With PET-OMat-S (machine-learned potential), we obtain for LiMgFeO3 (Imm2) a volume per atom of 9.4 Å³/atom. With r2SCAN+D3(BJ), we obtain for carbon ditelluride (P42/mnm) a calculated energy band gap of 1.27 eV. Calculations on GdCuSi (P4/nmm) with BEEF-vdW yield an electronic density of states near the Fermi level (within about 0.2 eV) of 0.346 states/eV per atom, a spin polarization near the Fermi level of 15.90 % and a maximum site-projected spin moment of 6.840 μ_B. With r²SCAN, we obtain for Rb2Ge3Te5 (C2/m) a formation energy per atom of -0.46 eV per atom. Calculations on defect pyrochlore lead metastannate with LDA yield an electronic density of states near the Fermi level (within about 0.4 eV) of 0.693 states/eV per atom. Calculations on LaMnIrP2 (F222) with HSE06 (remark: doubtful: it includes the strain energy of another functional's geometry) yield a formation energy per atom of -0.76 eV per atom. With GGA-PBEsol, we obtain for Ti5VAg8 (Cmmm) (+2.4% biaxial strain in the (001) plane) (remark: not the ground state) a volume per atom of 16.8 Å³/atom. With r²SCAN, we obtain for InAl5P2Sb4 (Cm) a reciprocal of the direction-averaged inverse hole effective mass of 0.213 mₑ. Calculations on Mg2Zn5STe6 (Cm) with PET-MAD-S 1.6 (machine-learned potential) yield a Hill-averaged shear modulus GH of 21.00 GPa, a Hill-averaged Young's modulus of 54.55 GPa, a VRH Poisson's ratio of 0.299, a longitudinal wave velocity of the polycrystalline aggregate of 3.867 km s⁻¹, a shear sound speed (polycrystalline) of 2.071 km s⁻¹ and a Debye temperature (elastic) of 225.6 K. With r²SCAN, we obtain for Mg2RuGa (P63/mmc) a volume per atom of 17.4 Å³/atom. With HSE06, we obtain for Cu2SiTe3 (Cm) (Cm order) a calculated energy band gap of 0.00 eV. Calculations on Pd3Pt2Ni3 (R3m) (at 16 GPa) with GGA-PBEsol yield an a of 2.637 Å, a lattice parameter c of 50.06 Å, a mass per unit volume of 14.63 g/cm³, an average nearest-neighbor distance of 2.543 Å, a distance from platinum to the closest atom in its first coordination shell of 2.539 Å and a largest Pt–ligand distance in the first coordination shell of 2.745 Å. Calculations on BaLaFeRuO6 (P-421m) with GGA-PBEsol yield a net spin moment of 0.56 μB/atom. Calculations on TiMo2TaS8 (P-6m2) (+0.8% uniaxial strain along [1-100]) with rev-vdW-DF2 yield a volume per atom of 18.6 Å³/atom. Calculations on ScCu2O4 (I41/a) with r²SCAN yield an electronic density of states near the Fermi level (within about 0.4 eV) of 0.254 states/eV per atom, a spin polarization near the Fermi level of 89.44 % and a maximum site-projected spin moment of 0.338 μ_B. With GGA-PBEsol, we obtain for CaCu (Pm-3m) (on the lattice of CaZn) an electronic density of states near the Fermi level (within about 0.2 eV) of 0.806 states/eV per atom, an average vF of 5.724 10⁵ m/s, a Hill-averaged shear modulus GH of 17.44 GPa, a Hill-averaged Young's modulus of 43.36 GPa, an elastic tensor component C11 of 50.83 GPa and an elastic tensor component C12 of 16.81 GPa. With r²SCAN, we obtain for MgTiVO4 (Cm) (remark: not the ground state) a volume per atom of 10.4 Å³/atom. With GGA-PBEsol, we obtain for Si3As4 (P-43m) (-4.5% uniaxial strain along [111], other dimensions held) (remark: without LO-TO splitting) a top zone-centre optical mode of 436 cm^-1. With PET-MAD-S 1.6 (machine-learned potential), we obtain for silver indium sulfide (R-3m) (at 4 GPa) a volume per atom of 19.0 Å³/atom. When AgInS2 (R-3m) at ambient pressure is measured, the volume is 19.76 Å³/atom (diffraction). Calculations on CoCu4Al5 (C2/m) with r²SCAN yield a formation energy per atom of -0.25 eV per atom. With r²SCAN, we obtain for ordered Hf0.25Zr0.75O2 (C2/m) (remark: doubtful) a CBM effective mass of 0.81 mₑ. Calculations on BaAu2Si (P63/mmc) with r²SCAN yield a bulk modulus K of 66 GPa. Calculations on GaAl4BP6 (P3m1) with HSE06 yield a calculated energy band gap of 1.69 eV. With PET-OMat-S+D3(BJ) (machine-learned potential), we obtain for C5H5BrClN (Pca21) (at 2 GPa) (remark: doubtful: it relaxed to a cell whose proportions differ from the given one's by over 8%) a wavenumber of the lowest-lying optical phonon at the Brillouin zone centre (negative if imaginary) of -28.70 cm^-1. With mBEEF, we obtain for SrVSb2 (R-3m) (on the lattice of SrZrSb2) an electronic density of states near the Fermi level (within about 0.2 eV) of 0.538 states/eV per atom, an average vF of 3.856 10⁵ m/s, a spin polarization near the Fermi level of 44.37 % and a maximum site-projected spin moment of 2.006 μ_B. With PBEsol+DMFT, we obtain for MnPb2 (I4/mcm) (remark: not the ground state) a largest lasting magnetic moment of any d shell in the paramagnetic regime of 3.335 μ_B and a max. instantaneous d moment of 3.517 μ_B. Calculations on CsRbNaYCl6 (F-43m) with LDA yield a formation energy per atom of -2.33 eV per atom. With GGA-PBEsol, we obtain for Ta2TiWCo8 (P-4m2) a net spin moment of 0.22 μB/atom. With TPSSh, we obtain for BTe3O3F15 (P63/m) a calculated minimum vertical band gap of 5.808 eV. With r2SCAN+D3(BJ), we obtain for C4H8N10S8 (P-1) (remark: without LO-TO splitting) a top zone-centre optical mode of 3379 cm^-1. With PET-OMAD-S (machine-learned potential), we obtain for orthorhombic CaZrO3 (Pnma) (+1.6% uniaxial strain along [010]) a volume per atom of 12.8 Å³/atom. Experimentally, unstrained CaZrO3 (Pnma) has a volume of 12.87 Å³/atom (diffraction). With GGA-PBEsol, we obtain for MoMnFeGa (F-43m) an elastic tensor component C44 of 125.8 GPa, a VRH Poisson's ratio of 0.304, a longitudinal wave velocity of the polycrystalline aggregate of 6.608 km s⁻¹, a shear sound speed (polycrystalline) of 3.505 km s⁻¹ and a Debye temperature (elastic) of 507.2 K.